Calculated properties

CoF4Li (Cmmm) was studied in r²SCAN, where its V/N equals 10.5 Å3/atom. In experiments on CoF4Li (P21/c), the volume is 10.65 Å³/atom (diffraction).
Within r²SCAN, ScSi3Zr (Pmmn) is found to have a calculated density of 4.24 g/cc, a cohesive energy of 5.47 eV atom⁻¹ and a DOS(EF) of 0.447 per eV per atom.